We ran LDA on BaHF (space group F-43m) and found that its cell volume per atom is 18.9 Å^3/atom.
We ran PBE on marcasite RuP$_2$ (remark: doubtful) and found that its hole eff. mass (directional harmonic avg.) is 0.258 m0.
When BaCaZr2O6 (space group Pmm2) is calculated with SevenNet-l3i5 (machine-learned potential) (remark: without LO-TO splitting), the highest optical phonon frequency at Γ is 716 cm⁻¹.
When BaFeF$_5$ (space group P2$_1$2$_1$2$_1$) is calculated with PBE+U, the maximum site-projected spin moment is 4.410 μ_B.
When Al$_3$PAs$_2$ (space group Cc) is calculated with PET-OMAD-S (machine-learned potential), the Hill shear modulus is 37.51 GPa, the modulus of elasticity (Hill average) is 95.92 GPa, the frequency of the highest optical mode at Γ in the computed cell is 413.3 cm⁻¹, the ΔE vs. Imm2 order is -0.492 meV/atom, the isotropic Poisson ratio (VRH) is 0.279 and the Vickers hardness predicted by an empirical model is 5.664 GPa.
When an atomically thin sheet of MoReS$_2$Te$_2$ is calculated with PBEsol (remark: doubtful), the electron work function is 3.76 eV.
We ran PBE on ordered Cd$_{0.5}$Zn$_{0.5}$S$_{0.5}$Se$_{0.5}$ (space group Pmm2) (+1.6% biaxial strain parallel to (001)) and found that its maximum first-shell S–neighbour separation r$_{max}$ is 2.575 Å and its ε$_{zz}$ (z normal to the (001) plane) is -2.016 %.
We ran MACE-MPA-0 (machine-learned potential) on RbCl (space group Pm-3m) (-1.2% biaxial strain parallel to (110)) and found that its energy relative to the unstrained structure is 0.878 meV/atom and its average in-plane stress (tensile positive) is -0.384 GPa.
Measurements on MgSiN2 (Pna21) find a = 5.282, b = 6.459, c = 4.986 Å (293 K, powder XRD, on the paper's own axes) and a density of 3140 kg/m³, or 3.14 g/cm³ (ceramic, 300 K). We ran PBEsol on orthorhombic MgSiN$_2$ and found that its lattice parameter along the a axis is 5.276 Å, its b-axis lattice constant is 6.472 Å, its c is 4.994 Å, its crystallographic density D$_x$ is 3.132 g/cm3, its average nearest-neighbor distance is 1.827 Å and its shortest Si–X distance (X in the first shell) is 1.737 Å.
When SiGe (space group P-6m2) (+1.6% biaxial strain in the (0001) plane, other dimensions held) is calculated with LDA, the computed smallest direct gap is 0.206 eV.
When MgTaNbO$_6$ (space group P-42$_1$m) (-2.4% [001] uniaxial strain) is calculated with LAK, the computed smallest direct gap is 3.011 eV.
When ScSbSe$_2$Te (space group R3m) is calculated with LDA (remark: without LO-TO splitting), the highest optical phonon frequency at Γ is 261 cm⁻¹.